formula  space group  case  expt.  functional  remark  result
Ag3AuSe2  I4132  -  band gap 0.9 eV (powder, diffuse reflectance), density 9.1 g/cm³ (fischesserite, X-ray density)  DFT-HSE06  -  calculated smallest direct band-gap energy Eg,dir 0.82 eV; ρ_calc 8.76 g cm⁻³; signed distance to the hull of all other phases (positive above) -5 meV atom⁻¹
tetragonal Zn10Si9As12P4Te4  I-4  -  -  r²SCANh  -  calculated smallest direct band-gap energy Eg,dir 1.94 eV; calculated band-gap energy (incl. SOC) 1.79 eV; ρ_calc 4.71 g cm⁻³; signed distance to the hull of all other phases (positive above) 38 meV atom⁻¹
Na2Co2PtTe6  P-31m  -  -  DFT-r2SCAN  -  calculated smallest direct band-gap energy Eg,dir 0.36 eV
tetragonal NdOCl (neodymium oxide chloride)  P4/nmm  -  NdOCl (P4/nmm): band gap 4.57 eV (nanostructure)  PBE0  4f levels left out  calculated smallest direct band-gap energy Eg,dir 6.88 eV
hexagonal LaHSe  P6_3/mmc  -  -  r²SCANh  -  calculated smallest direct band-gap energy Eg,dir 3.09 eV; ρ_calc 6.13 g cm⁻³; signed distance to the hull of all other phases (positive above) -104 meV atom⁻¹
trigonal AlSiP  P3m1  -  -  r²SCAN+rVV10  -  calculated smallest direct band-gap energy Eg,dir 1.69 eV
tetragonal YGdH2O2  I-42d  -  -  DFT-HSE06  -  calculated smallest direct band-gap energy Eg,dir 4.97 eV; calculated band-gap energy (incl. SOC) 4.77 eV
monoclinic ZnAgLaTeO6  P2_1  -  -  DFT-HSE06  -  calculated smallest direct band-gap energy Eg,dir 3.02 eV
rhombohedral SnPbTe2  R3m  -  -  DFT-HSE06  -  calculated smallest direct band-gap energy Eg,dir 0.83 eV
Sc(C2H3O3N2)(OH)F  P21  -  -  DFT-HSE06  -  calculated smallest direct band-gap energy Eg,dir 6.09 eV; ρ_calc 2.16 g cm⁻³; signed distance to the hull of all other phases (positive above) 50 meV atom⁻¹
triclinic MoTi3Bi5YO18  P1  -  -  DFT-HSE06  -  calculated smallest direct band-gap energy Eg,dir 3.23 eV
rhombohedral GaNaSi3As2  R3m  -  -  DFT-HSE06  -  calculated smallest direct band-gap energy Eg,dir 0.31 eV
tetragonal SnGe2O6  P4_2/mnm  -  -  DFT-HSE06  -  calculated smallest direct band-gap energy Eg,dir 3.21 eV
trigonal AlScTeO6  P321  -  -  DFT-HSE06  -  calculated smallest direct band-gap energy Eg,dir 5.40 eV; calculated band-gap energy (incl. SOC) 5.34 eV
triclinic Ti2PoO6  P-1  -  -  r²SCANh  -  calculated smallest direct band-gap energy Eg,dir 3.77 eV; calculated band-gap energy (incl. SOC) 3.16 eV; ρ_calc 6.00 g cm⁻³; signed distance to the hull of all other phases (positive above) -15 meV atom⁻¹
CsTlZrTe2Se  P21/c  -  -  DFT-r2SCAN  -  calculated smallest direct band-gap energy Eg,dir 0.67 eV
tetragonal ZnAl2Te4 (zinc aluminum telluride)  P-42c  -  ZnAl2Te4 (chalcopyrite type, I-4): density 4.965 g/cm³ (calculated from X-ray cell)  DFT-HSE06  -  calculated smallest direct band-gap energy Eg,dir 2.37 eV; ρ_calc 4.81 g cm⁻³; signed distance to the hull of all other phases (positive above) -6 meV atom⁻¹
triclinic NH4Zn4RhZr3F24  P1  -  -  DFT-HSE06  -  calculated smallest direct band-gap energy Eg,dir 4.37 eV; calculated band-gap energy (incl. SOC) 4.24 eV
tetragonal NbCrMnO6  P4_2nm  -  -  DFT-HSE06  -  calculated smallest direct band-gap energy Eg,dir 2.48 eV
monoclinic Mg2Si5O12  P2/c  -  -  DFT-HSE06  -  calculated smallest direct band-gap energy Eg,dir 6.96 eV
rhombohedral ordered W0.5Mo0.5S2  R3m  -  W0.5Mo0.5S2 (alloy, P63/mmc): smallest direct gap 1.85 eV (photoluminescence)  DFT-HSE06  -  calculated smallest direct band-gap energy Eg,dir 1.91 eV
tetragonal Rb2OHI  P4mm  -  -  DFT-HSE06  -  calculated smallest direct band-gap energy Eg,dir 4.44 eV; calculated band-gap energy (incl. SOC) 4.41 eV
chalcopyrite lithium gallium ditelluride  -  -  band gap 2.41 eV  DFT-HSE06  -  calculated smallest direct band-gap energy Eg,dir 2.64 eV
monoclinic HfO2 (hafnium dioxide)  Pc  -  HfO2 (monoclinic, P21/c): smallest direct gap 5.61 eV (powder, 300 K, diffuse reflectance); HfO2 (tetragonal, P42/nmc): density 10 g/cm³ (high-temperature form)  PBE0  -  calculated smallest direct band-gap energy Eg,dir 6.78 eV; ρ_calc 10.33 g cm⁻³
tetragonal Cu2TlRbO2  P-4m2  -  -  r²SCAN+U  -  calculated smallest direct band-gap energy Eg,dir 1.68 eV
orthorhombic NbTa2YO6  Cmcm  -  -  DFT-HSE06  -  calculated smallest direct band-gap energy Eg,dir 2.05 eV; calculated band-gap energy (incl. SOC) 2.00 eV
triclinic Zr3Nd2O9  P-1  -  -  HSEsol  4f levels left out  calculated smallest direct band-gap energy Eg,dir 5.37 eV; calculated band-gap energy (incl. SOC) 5.21 eV
monoclinic BeMgSiO4  P2_1/c  spin-unpolarized  -  DFT-r2SCAN  -  calculated smallest direct band-gap energy Eg,dir 5.43 eV
orthorhombic Mg3Sb2 (trimagnesium diantimonide)  Fdd2  -  -  DFT-r2SCAN  -  calculated smallest direct band-gap energy Eg,dir 0.95 eV
triclinic Mg2Ga2C5N10  P1  -  -  r²SCANh  -  calculated smallest direct band-gap energy Eg,dir 4.31 eV; calculated band-gap energy (incl. SOC) 4.19 eV; ρ_calc 2.56 g cm⁻³; signed distance to the hull of all other phases (positive above) 141 meV atom⁻¹
monoclinic Se8S  C2  -  -  DFT-HSE06  -  calculated smallest direct band-gap energy Eg,dir 1.90 eV
Na5Al(PO4)2F2  P-3  -  -  DFT-HSE06  -  calculated smallest direct band-gap energy Eg,dir 6.68 eV